With PBE, we obtain for tetragonal Hf$_{2}$PtCu (P4/mmm, No. 123) a density of states within about 0.2 eV of the Fermi energy of 0.769 states/eV per atom.
Experiment gives Mg0.25Zn0.75O (alloy, wurtzite, P63mc) a band gap of 3.8 eV (film, 300 K, optical absorption). With LDA, we obtain for monoclinic ordered Mg$_{0.25}$Zn$_{0.75}$O (Cm, No. 8) a calculated band gap of 1.46 eV.
Calculations on monoclinic ordered Al$_{0.2}$Ga$_{0.8}$As$_{0.2}$Sb$_{0.8}$ (Cm, No. 8) with LAK yield an average volume per atom of 29.3 Å³ per atom.
With r2SCAN+rVV10, we obtain for a neutral V$_{\mathrm{Al}}$ center (site 3 of 3) in triclinic Na$_{7}$Al$_{3}$O$_{8}$ (P$\bar{1}$, No. 2) (vs. pure elements, 36 atoms/cell) a formation enthalpy of 12.22 eV.
With LDA, we obtain for trigonal Sr$_{3}$In$_{6}$PbAs$_{5}$ (P31m, No. 157) (two solute atoms near each other) (remark: doubtful) a total magnetization of the cell of 0.001 μB.
Experimentally, bulk ZnS (2H, P63mc) has a band gap of 3.91 eV (2 K, gap at Gamma). With PBEsol, we obtain for a hexagonal zinc sulfide(10$\bar{1}$0) slab (9.8 Å thick) a calculated smallest direct gap of 2.269 eV.
With PBE, we obtain for the (001) facet of clausthalite (lead selenide) (12.2 Å thick) a VBM depth below vacuum of 4.26 eV.
With PBEsol, we obtain for a monoclinic NaScSi$_{2}$O$_{6}$(001) slab (C2/c, No. 15) (10.3 Å thick) a surface energy γ of 1.31 J m⁻².
With LDA, we obtain for a 2D sheet of monoclinic SnPtS$_{4}$ (C2/m, No. 12) (3-layer) a conduction band minimum below the vacuum level of 5.38 eV.
With RPBE+D3, we obtain for a (110) film of GeSe2 (about 7 Å thick, with S for the outermost Se) an electron work function of 4.74 eV.
With PBE, we obtain for monoclinic ZrGe$_{2}$Si$_{3}$N$_{8}$ (C2/m, No. 12) a heat of formation of -0.44 eV atom⁻¹.
Calculations on a neutral Ag vacancy (site 2 of 2) in Ag2AlGaTe4 (I-4) (32-atom cell, from the pure elements) with PBEsol yield a formation enthalpy of 0.66 eV.
With WC, we obtain for a 2D sheet of Pt$_{3}$Te$_{2}$Se$_{4}$ (remark: doubtful: it includes the strain energy of another functional's geometry) a heat of formation of -0.32 eV atom⁻¹.
With HSE06, we obtain for a monoclinic aluminum niobate(100) slab (17.5 Å thick) a calculated band gap of 4.74 eV.
Calculations on an orthorhombic PtPdCo$_{2}$(110) slab (Pmmm, No. 47) (4.4 Å thick) with WC yield a density of states within about 0.2 eV of the Fermi energy of 1.356 states/eV per atom, a spin polarization near E$_{F}$ of -74.14 % and a largest on-site spin moment of 2.039 μB.
Experimentally, bulk LaNiSi (I41md) has a band gap of 0 eV (a metal, no gap). With PBE, we obtain for a tetragonal LaNiSi(100) slab (I4$_{1}$md, No. 109) (10.5 Å thick) a calculated band gap of 0.00 eV.
Experimentally, NiSi (Pnma) has a work function of 4.7 eV. Calculations on an epsilon-FeSi-type nickel monosilicide(001) slab (9.0 Å thick) with r2SCAN yield an electron work function of 4.80 eV.
With LDA, we obtain for a trigonal Au$_{3}$AgIn(11$\bar{2}$0) slab (P3m1, No. 156) (6.9 Å thick) an electron work function of 4.90 eV.
Calculations on vanadium replacing tungsten in tetragonal tungsten disilicide (-2.4% biaxial strain in the (001) plane, 1/9 doping) with PBE yield a substitution energy E$_{sub}$ of -0.57 eV.
With PBEsol, we obtain for a tetragonal Al$_{2}$Cd(100) slab (I4/mmm, No. 139) (9.1 Å thick) (remark: doubtful: it includes the strain energy of another functional's geometry) a surface energy γ of 0.81 J m⁻².
With PBE, we obtain for the (11-20) surface of rhombohedral Sb (R-3m) (4.4 Å film) a surface energy γ of 0.24 J m⁻².
Calculations on monoclinic ordered Sb$_{2}$Se$_{1.5}$Te$_{1.5}$ (C2/m, No. 12) with PBEsol yield a heat of formation of -0.18 eV atom⁻¹.
Calculations on a sheet of In2TeSe (R3m) (1 layer) with r2SCAN+D3(BJ) yield a cleaving energy of 0.25 J m⁻².
With PBEsol, we obtain for a defect stannite zinc thiogallate(101) slab (18.6 Å thick) a VBM depth below vacuum of 6.28 eV.